First-principles data

CaY2Te4 (No. 227); hybrid DFT (HSE06); computed bandgap energy 2.32 eV
rutile tantalum(IV) oxide; DFT (r2SCAN); volume per atom 11.7 Å³/atom; vs experiment: TaO2 (I41/a): volume = 11.31 Å³/atom (diffraction)
Zr3Pd4Bi4 (No. 38); r2SCAN with spin-orbit coupling; αR (VBM, r2SCAN) 0.36 eV Å; r2SCAN VBM valley splitting 0.000 meV
AgZnPS4 (No. 82); DFT (PBE); volume per atom 22.9 Å³/atom; vs experiment: AgZnPS4 (Pna21): volume = 20.59 Å³/atom (diffraction)
Ce2GeO2 (No. 139); DFT (r2SCAN); unsigned degree of spin polarisation at EF 0.0 %
SbOBr (P21/m); r2SCAN+D4; volume per atom 24.9 Å³/atom
Zn(OH)2 (P21); rev-vdW-DF2; polar well depth 56.4 meV/atom; ferroelectric switching barrier 56.4 meV/atom
V2IrB2 (No. 65); DFT (r2SCAN); magnetic moment 0.00 μB per atom
BiNbO4 (C2/c); hybrid DFT (HSE06); computed minimum direct energy gap 3.81 eV; computed band gap with SOC 3.43 eV; vs experiment: BiNbO4 (phase not stated): band gap = 2.6 eV; BiNbO4 (P-1): optical gap = 3.36 eV (at an unstated temperature, by diffuse reflectance, on a polycrystal)
AcBN2 (Cmc21); r2SCAN, of the electrons alone, at long wavelengths; refr. index 2.428; birefringence δ 0.118
RbCrSnS4 (No. 6); r2SCAN+rVV10; me* 0.69 m_0
MgCd3Se4 (No. 215), start: r²SCAN; GW (G₀W₀@r2SCAN); computed bandgap energy 2.44 eV
Bi2MgI2 (No. 166), temperature: 300, bands: hse06, carriers: holes, doping: 19; phonons at Γ and the response to a field (r2SCAN+rVV10); ε_static as supplied to AMSET 10.4; effective phonon energy for polar optical scattering 22 meV
thallous fluoride (No. 129); r2SCAN+rVV10 (remark: without LO-TO splitting); highest phonon wavenumber at q = 0 (without LO–TO splitting) 229 cm-1
Y2CuSi3 (No. 44); DFT (r2SCAN); magnetic moment 0.00 μB per atom
ThRh2Ge2 (No. 139); DFT (PBEsol); logarithmically averaged phonon energy ħω_log 15.5 meV; London penetration depth λL in the clean limit 60 nm; coherence length ξ of the defect-free superconductor 1851 nm; electron–phonon coupling constant times mean square phonon energy 140 meV²